Calculated properties

1. CrSbS3 (Pnma), (001) surface, 18.8 Å film: HSE12 calculated VBM–CBM gap 2.0 eV; vs measured: bulk CrSbS3 (Pnma): band gap 0.9 eV (resistivity against temperature)
2. V2AlC, (11-20) film, about 7 Å thick (on the ordered crystal's own axes), with In for the outermost Al: HISS calculated VBM–CBM gap 0.0 eV
3. Mg2Ir3Zn6, slab model of the (100) surface, roughly 9 angstroms thick, using the ordered phase's crystallographic axes, outermost magnesium atoms replaced by indium: hybrid DFT (HSE06) calculated VBM–CBM gap 0.0 eV
4. hexagonal lanthanum yttrium oxide (P6/mmm, #191): DFT (r2SCAN) calculated VBM–CBM gap 2.2 eV
5. orthorhombic Cu3VSe2S2 (Cmm2, #35): hybrid DFT (HSE06) calculated VBM–CBM gap 1.9 eV
6. orthorhombic Pd6AuIn5 (Immm, #71), (001) slab, film thickness 13.6 Å: DFT (r2SCAN) calculated VBM–CBM gap 0.0 eV
7. orthorhombic Pb4CdS5 (Immm, #71): DFT (r2SCAN) calculated VBM–CBM gap 0.9 eV
8. monoclinic NbPd (C2/m, #12), (100) slab, film thickness 18.1 Å: WC calculated VBM–CBM gap 0.0 eV
9. tetragonal SrCuPtGe2 (I-4m2, #119), (100) slab, film thickness 8.6 Å: hybrid DFT (HSE06) calculated VBM–CBM gap 0.0 eV
10. monoclinic Ni3Sb2As2 (P2_1/c, #14), (010) slab, film thickness 12.7 Å: DFT (r2SCAN) calculated VBM–CBM gap 0.0 eV
11. tetragonal SrCoNiP2 (I-4m2, #119), (100) slab, film thickness 5.7 Å: HSEsol calculated VBM–CBM gap 0.0 eV
12. orthorhombic ordered LaSe0.5S1.5 (Imm2, #44): sX-LDA calculated VBM–CBM gap 2.0 eV
13. BaMg2AuAg (I4mm): HSEsol calculated VBM–CBM gap 0.0 eV
14. Y4PtIn3 (P4/mmm): hybrid DFT (HSE06) calculated VBM–CBM gap 0.0 eV
15. tetragonal HfPd5In4 (P4/mmm, #123): DFT (r2SCAN) calculated VBM–CBM gap 0.0 eV
16. tetragonal NpPd2Si2 (I4/mmm, #139): hybrid DFT (HSE06) (remark: not the ground state) calculated VBM–CBM gap 0.0 eV
17. monoclinic BaCa3Zn2N2Sb2 (Pm, #6): hybrid DFT (HSE06) calculated VBM–CBM gap 0.9 eV
18. SrPdSb (P-6m2): HISS+SOC calculated VBM–CBM gap 0.0 eV
19. monoclinic Ca2RhF8 (C2/m, #12), (001) slab, film thickness 4.2 Å: r²SCAN+D3(BJ) calculated VBM–CBM gap 0.5 eV
20. tetragonal InAl4PSb4 (I-4, #82): DFT (r2SCAN) calculated VBM–CBM gap 1.5 eV
21. monoclinic Ga2AlNAs2 (Cm, #8), (010) slab, film thickness 7.5 Å: HISS calculated VBM–CBM gap 2.4 eV
22. CaS2O6 (R3), sheet, 2 layers: HISS calculated VBM–CBM gap 8.1 eV
23. BaAg2O2 (I41/amd): DFT (r2SCAN) calculated VBM–CBM gap 2.2 eV
24. monoclinic Au3In2Bi2 (C2/m, #12): optB88-vdW calculated VBM–CBM gap 0.0 eV